Task: estimate the HSEsol result for alpha-N3Rb.
Answer: atomic volume 18.2 Å³ per atom

Q: What does the study of adsorption in BEEF-vdW (on RPBE's structures) give for the (01-11) surface of trigonal CuGa6Pd2 (P-3m1)?
A: The BEEF-vdW ensemble standard deviation of the OH adsorption energy is 0.13 eV, the BEEF-vdW ensemble standard deviation of the OOH adsorption energy is 0.25 eV and the σ_BEEF-vdW(ΔE_ads(OH) − ΔE_ads(OOH)) is 0.17 eV.

Task: estimate the r2SCAN result for TiCu3Al2 (P63/mmc).
Answer: net spin moment 0.00 μ_B/atom

Q: What does r2SCAN give for the (013) surface of orthorhombic GeRu2 (Pnma)?
A: The E_vac − E_F is 4.74 eV.

Experiment gives Bi2O6Sr (P-31m) a volume of 15.77 Å³/atom (diffraction).
Q: What does r2SCAN give for trigonal Bi2O6Sr (P-31m)?
A: The atomic volume is 16.0 Å³ per atom.

Task: estimate the r2SCAN+rVV10 result for Ruddlesden-Popper O4Sr2Zr (I4/mmm).
Answer: mass density 5.11 g/cm3, E_hull (compound itself excluded from the hull) 39 meV/atom and cohesive energy per atom 6.48 eV atom⁻¹

Q: What does r2SCAN+rVV10 give for the (01-1) surface of triclinic LiTe10Zr5 (P-1) (alternate slab termination)?
A: The γ_surf is 0.24 J m⁻².

Q: What does r2SCAN give for Ba5Ge2N6 (P212121)?
A: The mass density is 5.89 g/cm3, the E_hull (compound itself excluded from the hull) is 5 meV/atom and the cohesive energy per atom is 4.31 eV atom⁻¹.

Q: What does r2SCAN+rVV10 give for the (001) surface of orthorhombic B2MoV (Amm2)?
A: The γ_surf is 3.91 J m⁻².

Task: estimate the r2SCAN result for the (111) surface of monoclinic CuIrMg2O6 (P2_1/c).
Answer: γ_surf 1.17 J m⁻²

Task: estimate the r2SCAN result for ZrNiCd (P-62m).
Answer: mass density 8.36 g/cm3, E_hull (compound itself excluded from the hull) 124 meV/atom, cohesive energy per atom 4.05 eV atom⁻¹ and density of states at the Fermi level 0.69 per eV per atom

Task: estimate the r2SCAN result for the (11-20) surface of AgAuAl2O4 (P-6m2).
Answer: γ_surf 1.39 J m⁻²

Q: What does r2SCAN give for tetragonal As4BeCdSn2 (I-42m)?
A: The K_0 is 62 GPa.

Q: What does HSE06 give for cubic Bi8LaNi8Pr7 (F-43m) (remark: 4f levels left out)?
A: The calculated bandgap is 0.43 eV.

In experiments on HfSiO4 (amorphous), the band gap is 6.0 eV.
Task: estimate the DD-RSH-CAM with spin-orbit coupling result for HfSiO4 (I41/amd).
Answer: calculated bandgap 8.98 eV

Q: What does r2SCAN give for Ni3IrSb8 (P2/m)?
A: The calculated bandgap is 0.00 eV.

Q: What does r2SCAN give for orthorhombic NaSbSr (Pnma)?
A: The atomic volume is 32.0 Å³ per atom.

Q: What does r2SCAN give for the (001) surface of monoclinic BaO13S4 (C2/c)?
A: The E_ad of H2O on a metal(loid) cation is -0.76 eV, the E_ad of NH3 on a metal(loid) cation is -0.80 eV and the cation-site adsorption energy of H2O relative to that of NH3 is 0.03 eV.

As measured, HKS (R-3m) has a density of 1.69 g/cm³.
Q: What does r2SCAN+rVV10 give for monoclinic HKS (P2_1/m)?
A: The mass density is 1.78 g/cm3, the E_hull (compound itself excluded from the hull) is -173 meV/atom and the cohesive energy per atom is 3.03 eV atom⁻¹.

Q: What does r2SCAN give for the (103) surface of ScZr4N5 (Immm)?
A: The E_vac − E_F is 2.18 eV.

Task: estimate the r2SCAN result for a neutral vacancy on the O sublattice in orthorhombic O4PtSm2 (Cmce) (oxygen-rich environment).
Answer: E_form 3.50 eV

Q: What does r2SCAN give for the (111) surface of monoclinic Ca2NbO6Y (P2_1/c)?
A: The γ_surf is 1.21 J m⁻².

Q: What does r2SCAN+rVV10 give for tetragonal AgCuSnTe4Zn (I-4) (temperature: 300)?
A: The phonon thermal conductivity along the c axis at 300 K from r2SCAN Boltzmann transport calculations is 3.05 W m⁻¹ K⁻¹.

Task: estimate the r2SCAN+U result for triclinic Cu3MgO14V4 (P1).
Answer: ΔH_f -2.01 eV atom⁻¹

Q: What does B3LYP give for Au31InS16 (R-3m)?
A: The calculated bandgap is 2.44 eV.

Task: estimate the HSE06 result for triclinic Ag3F14Zr2 (P-1).
Answer: calculated direct gap E_g^dir 2.92 eV

Q: What does r2SCAN give for tetragonal Mo2Ta (I4/mmm)?
A: The ΔH_f is -0.18 eV atom⁻¹.

Q: What does r2SCAN+rVV10 give for hexagonal O3TiZn?
A: The electron effective mass for density of states calculations is 14.42 m0, the DOS effective mass m_d* for holes is 6.24 m0, the smallest splitting between the lowest and next conduction bands near the conduction band minimum is 0.05 eV, the lightest principal electron mass is 2.93 m0, the largest principal value of the conduction-band effective mass tensor is 6.93 m0 and the energy of the lowest opposite-spin conduction state above the conduction band minimum is 0.00 eV.

Q: What does r2SCAN+rVV10 give for the (111) surface of cubic In2Pd (Fm-3m)?
A: The γ_surf is 1.04 J m⁻².

Task: estimate the optB86b-vdW result for LaSbOSe2 (P21/m).
Answer: atomic volume 24.4 Å³ per atom

Task: estimate the r2SCAN result for Ba7Sr8Mg(O2)16 (P1).
Answer: ΔH_f -2.03 eV atom⁻¹

Task: estimate the r2SCAN+U result for Ni at an interstitial site in triclinic BaDyFe4O7 (P1) (remark: with the framework broken).
Answer: binding energy for single-Ni insertion -2.64 eV